compound; space group; experiment; method; scattering efficiency of the strongest Raman line above 50 cm⁻¹ [10⁻⁹ per cm and steradian]; scattering efficiency of all the Raman lines above 50 cm⁻¹, longitudinal ones aside [10⁻⁹ per cm and steradian]; share of the strongest Raman line in the spectrum's area [%]; highest vibration at Γ, without the longitudinal shift [cm⁻¹]
zinc selenide; P6222; ZnSe (zincblende, F-43m): highest zone-centre phonon = 207 cm⁻¹ (Raman scattering); r2SCAN+D3; 498.8; 1186.6; 42; 237